Simulation summary

HSE06+D3 gives C2N2S (space group Pbca, orthorhombic) an atomic volume of 21.1 Å³ per atom. In the lab, it shows a volume of 18.88 Å³/atom (diffraction).

r2SCANh predicts that NiSnO3 (space group R-3, rhombohedral) has a heat of formation of -1.65 eV atom⁻¹.

r2SCAN meta-GGA gives Zr3FeC (space group Cmcm, orthorhombic) a bulk modulus B of 128 GPa.

r2SCAN meta-GGA predicts that Ni2Be3B (space group P63/mmc) has a bulk modulus B of 205 GPa.

r2SCAN+U predicts that the (210) ZnMn4O5 surface (space group I-4, tetragonal) has a specific surface energy of 1.13 J/m².

r2SCAN meta-GGA gives InMo3N5 (space group P4/mmm, tetragonal) a net magnetization of 0.00 Bohr magnetons per atom.

r2SCAN meta-GGA gives the (11-2) surface of Ca2TiReO6 (space group P21/c) an ionization energy of 4.19 eV.

r2SCAN+rVV10 gives CdIn2GeAs4 (space group I-4, tetragonal) a rigidity modulus of 29 GPa and an elastic modulus (E) of 75 GPa.

r2SCAN meta-GGA gives Ca2Sc2O5 (space group P-3m1, trigonal) a net magnetization of 0.00 Bohr magnetons per atom.

r2SCAN meta-GGA predicts that La4Zn5P (space group Immm, orthorhombic) has a calculated bandgap of 0.00 eV.

r2SCAN+rVV10 predicts that CdAlSbSe (space group Cc, monoclinic) has a heat of formation of -0.47 eV atom⁻¹.

r2SCAN meta-GGA gives Sr3Nb2As4 (space group P2, monoclinic) a ρ of 5.08 g/cm^3, a signed distance to the hull of all other phases (positive above) of 152 meV atom⁻¹, an E_coh per atom of 4.26 eV atom⁻¹ and a N(EF) of 0.12 per eV per atom.

r2SCAN meta-GGA gives Nb2HgZn2Al2Si2 (space group Cmcm, orthorhombic) an atomic volume of 16.4 Å³ per atom.

r2SCAN+U predicts that Sr2CuTaO6 (space group Fm-3m, cubic) has a largest atomic magnetic moment of 1.04 μ_B, a saturation magnetisation μ_0M_s of 0.00 T and an energy gain of the FM state over the most stable alternative spin configuration of -104 meV per magnetic atom.

vdW-DF-cx gives HfPtGe (space group Pnma) a net magnetization of 0.00 Bohr magnetons per atom.

r2SCAN+rVV10 gives 1T-MoS2 a heat of formation of -0.70 eV atom⁻¹. In experiments on MoS2 (P63/mmc), the formation enthalpy is -275 kJ/mol (298 K).